With optB88-vdW, we obtain for RhGa3 (space group P42/mnm) a heat of formation of -0.4 eV per atom. In experiments on it, the formation enthalpy is -179 kJ/mol (by direct synthesis calorimetry).

With r²SCAN+D3, we obtain for olivine-type Tm₂ZnS₄ a heat of formation of -2.0 eV per atom.